- monoclinic Au2InGaO4 in C2/m, uniaxially strained by -2% along [001]: LAK calculated E_g^dir 0.589 eV
- rhombohedral Mg3Al2O6 in R3m, under biaxial strain of +1.6% in the (0001) plane: r2SCAN+D4 calculated E_g^dir 4.304 eV
- trigonal AlBN2 in P3m1, under biaxial strain of -1.5% in the (0001) plane: hybrid DFT (HSE06) calculated E_g^dir 6.588 eV
- monoclinic Ge3Si3N8 in Pm, under biaxial strain of +1.5% in the (100) plane: BLYP calculated E_g^dir 3.349 eV
- tetragonal BiOBr in P4/nmm, uniaxially strained by +1.5% along [100]: HSE03 calculated E_g^dir 2.999 eV; vs measured: unstrained BiOBr (P4/nmm): smallest direct gap 3.0 eV (293 K, optical absorption)
- Rb2Se3 in Cmc21: DFT (PBE) calculated E_g^dir 0.906 eV
- wurtzite GaN in P63mc: GW (G₀W₀@PBE) calculated E_g^dir 2.800 eV; vs measured: band gap 3.44 eV (hexagonal, 298 K)
- tetragonal Na3CuO3 in P4_2/mnm, under biaxial strain of +1.5% in the (110) plane: DFT (PBEsol) calculated E_g^dir 1.118 eV
- HfTiO4 in P-4m2, on the lattice of HfZrO4: PBE0 calculated E_g^dir 4.486 eV
- tetragonal YbTiWO6 in P4mm: DFT (PBEsol) (remark: doubtful: the gap is so narrow that the bands may be crossed or inverted; 4f levels left out) calculated E_g^dir 0.421 eV
- Sn3GeS2Se6 in P-3m1: DFT (PBEsol) (remark: doubtful: the gap is so narrow that the bands may be crossed or inverted) calculated E_g^dir 0.421 eV
- GaAlO3 in R3c, at 2.5 GPa: HSE06@PBE calculated E_g^dir 5.907 eV; vs measured: GaAlO3 (alloy, R-3c): band gap 6.45 eV (film, XPS energy-loss onset)
- trigonal HgZnS2 in P3m1: DFT (PBEsol) calculated E_g^dir 0.170 eV
- ZrTiSn2S8, sheet, +2% biaxial strain in its plane: optB88-vdW calculated E_g^dir 0.240 eV
- 4H-SiC in P63mc, +1.6% uniaxial strain along [1-100]: hybrid DFT (HSE06) calculated E_g^dir 4.341 eV; vs measured: unstrained SiC (cubic, F-43m): smallest direct gap 6.0 eV (300 K)
- tetragonal GeZr2TiO8 in I-4, cell parameters taken from HfZr2TiO8: DFT (r2SCAN) calculated E_g^dir 3.628 eV